DFT results

HSE predicts that Rh substituting for Si in A15 Mo3Si (Pm-3n) (1 in 8) has an energy of substitution of 1.36 eV.
HSE predicts that the (100) surface of ScSbTe (Pnma) (15.0 Å film) has a calculated band gap of 0.00 eV.
r²SCAN gives N substituting for O (site 2 of 8) in HfTi2VO8 (Cm) (1 in 32) an a-axis lattice constant of 12.35 Å, a unit-cell parameter b of 3.812 Å, a c-axis length of 6.608 Å, a doped-site bond distance d_avg, averaged over the 3 nearest neighbours of 1.955 Å and a relative change in volume per atom of 0.013 %.
r2SCAN+rVV10 gives monoclinic Ta2TiVFe2 intermetallic (C2/m, #12) a DOS within ~0.4 eV of EF of 0.938 states/eV per atom and a ΔE_mix vs. Imma TaVFe and Imma TaTiFe of 39.62 meV/atom.
HSE gives a neutral N vacancy defect (VN) in tetragonal GaInB2N4 (I-42m, #121) (32 atoms per supercell) (remark: doubtful: a hybrid seldom loses a moment, so this one has probably kept a false state from its start) a calculated largest energy gap near the Fermi level of 2.242 eV, a calculated E_LUMO − E_HOMO of 0.000 eV, a cell spin magnetic moment of 0.000 Bohr magnetons and a largest local spin magnetic moment μ_spin of 0.000 Bohr magnetons.
LDA+U predicts that triclinic VLi3OF5 (P1, #1) has a largest local spin magnetic moment μ_spin of 0.996 Bohr magnetons.
HISS gives a (11-20) slab of rhombohedral indium gallium aluminum antimonide InGaAl3Sb5 (R3m, #160) (6.6-Å-thick slab) (remark: doubtful: it includes the strain energy of another functional's geometry) a surface energy γ of 0.65 J m⁻².
HSE gives orthorhombic Au8Ag3Al2 intermetallic (Cmmm, #65) a DOS within ~0.4 eV of EF of 0.266 states/eV per atom.
HISS gives S at the O position (SO) (4-fold site) in rhombohedral nickel oxide Ni3O8 (R-3, #148) (1/24 substitution) (remark: not the ground state) a cell spin magnetic moment of 12 Bohr magnetons and a largest local spin magnetic moment μ_spin of 1.670 Bohr magnetons.
SevenNet-0 (machine-learned potential) predicts that a neutral Se vacancy defect (VSe) (site 3 of 6) in trigonal W2Se3Te (P3m1, #156) (36-atom supercell, elemental reference states) (remark: doubtful: it includes the strain energy of another functional's geometry) has an energy of formation of 2.88 eV.
DFT-LDA gives Ir at the Co position (IrCo) (site 3 of 3) in tetragonal Mn3Co5Ni2 intermetallic (P4/mmm, #123) (dopant: Ir, 20%) (remark: not the ground state; doubtful) a cell spin magnetic moment of 6.674 Bohr magnetons and a largest local spin magnetic moment μ_spin of 1.559 Bohr magnetons.
HSE12s gives hexagonal BaHg2Ga3 intermetallic (P6/mmm, #191) a calculated band gap of 0.00 eV.
vdW-DF-C09 predicts that Sb at the S position (SbS) (next to 1 Cr and 2 In) in a sheet of indium chromium sulfide InCrS3 (1/12 substitution) (remark: doubtful: the moment doesn't fit the electron count, so bands are partly filled on this k-mesh) has a calculated E_LUMO − E_HOMO of 0.000 eV.
HSE predicts that a (110) slab of tetragonal Zr2ZnIn intermetallic (P4/mmm, #123) (6.4-Å-thick slab) (remark: doubtful) has a DOS within ~0.2 eV of EF of 0.678 states/eV per atom.
GGA-PBEsol gives Mn at the In position (MnIn) in chalcopyrite copper indium ditelluride (dopant: Mn, 10%) (remark: doubtful: the moment doesn't fit the electron count, so bands are partly filled on this k-mesh) a calculated E_LUMO − E_HOMO of 0.000 eV.
r2SCAN-L predicts that hexagonal tantalum chromium aluminum carbide TaCrAlC (P63mc, #186) (remark: doubtful: it includes the strain energy of another functional's geometry) has a formation enthalpy of -0.30 eV per atom.
OFR2 predicts that a neutral Se vacancy defect (VSe) (site 6 of 6) in trigonal magnesium cadmium selenide MgCdSe2 (P3m1, #156) (48-atom supercell, elemental reference states) (remark: doubtful: it includes the strain energy of another functional's geometry) has an energy of formation of 4.33 eV.
DFT-LDA predicts that Br substituting for S in 1T-TiS2 (P-3m1) (1 in 18) has an energy of substitution of -0.36 eV.
HSE predicts that a neutral Al-on-P antisite (next to 4 Al) in GaAl5P2As4 (P3m1) (48-atom cell, from the pure elements) (remark: doubtful: it includes the strain energy of another functional's geometry) has an energy of formation of 4.42 eV.
GGA-PBEsol predicts that Br at the N position (BrN) in zinc-blende gallium mononitride (1/16 substitution) has an energy of substitution of 4.95 eV.
DFT-LDA predicts that a (11-20) slab of rhombohedral CaPdCuGa intermetallic (R3m, #160) (17.1-Å-thick slab) (remark: doubtful: it includes the strain energy of another functional's geometry) has a surface energy γ of 1.25 J m⁻².
r2SCAN+rVV10 gives the (11-20) surface of SrCoSeO6 (P312) (7.3 Å film) an electron affinity χ of 6.06 eV.
SCAN+rVV10 predicts that a neutral Si vacancy defect (VSi) (site 2 of 6) in monoclinic tin silicide SnSi6 (C2/m, #12) (42-atom supercell, Si-rich conditions) (remark: doubtful: it includes the strain energy of another functional's geometry) has an energy of formation of 3.83 eV.
HSE predicts that a neutral Ta vacancy defect (VTa) (site 1 of 2) in trigonal sodium barium tantalum oxide NaBa2Ta3O9 (P-3m1, #164) (30-atom supercell, elemental reference states) (remark: doubtful: it includes the strain energy of another functional's geometry) has an energy of formation of 5.09 eV.
HISS+SOC gives Fe2Zr3Si4 (C2/m) a DOS within ~0.4 eV of EF of 0.287 states/eV per atom.
HSE predicts that vacancy-ordered double perovskite caesium zirconium chloride has an a-axis lattice constant of 10.66 Å, a density ρ of 3.120 g cm⁻³, a mean nearest-neighbour distance of 2.759 Å and a min. internuclear distance of 2.469 Å. Measurements on it find a = 10.306 Å (12 K, powder X-ray diffraction) and a density of 3.33 g/cm³ (cubic).
EV93 gives Cd substituting for Zn in BeZnI4 (I222) (1 in 8) a calculated largest energy gap near the Fermi level of 3.531 eV and a calculated E_LUMO − E_HOMO of 3.531 eV.
optB88-vdW gives As at the Ge position (AsGe) (4-fold site) in tetragonal calcium palladium tin germanide Ca2Pd4SnGe3 (P-4m2, #115) (1/12 substitution) (remark: doubtful: it includes the strain energy of another functional's geometry) an energy of substitution of -0.07 eV.
r²SCAN gives Rh at the Sn position (RhSn) in rock-salt stannous telluride (1/16 substitution) an a-axis lattice constant of 6.305 Å, a doped-site bond distance d_avg, averaged over the 6 nearest neighbours of 2.835 Å and a relative change in volume per atom of -3.117 %.
rVV10 gives a neutral Se interstitial (Se_i) in 2H-vanadium(IV) selenide (24-atom supercell, V-rich conditions) an energy of formation of 3.37 eV.
DFT-LDA gives hexagonal ScNi2Al3 intermetallic (P63/mmc, #194) a DOS within ~0.4 eV of EF of 0.434 states/eV per atom.
HSE gives a (10-11) slab of rhombohedral Ir3Cu2 intermetallic (R-3m, #166) (4.6-Å-thick slab) (remark: doubtful: the cells may differ in a second way, such as a distortion that only some of them made, so their differences needn't come from the stated change) a DOS within ~0.2 eV of EF of 0.878 states/eV per atom.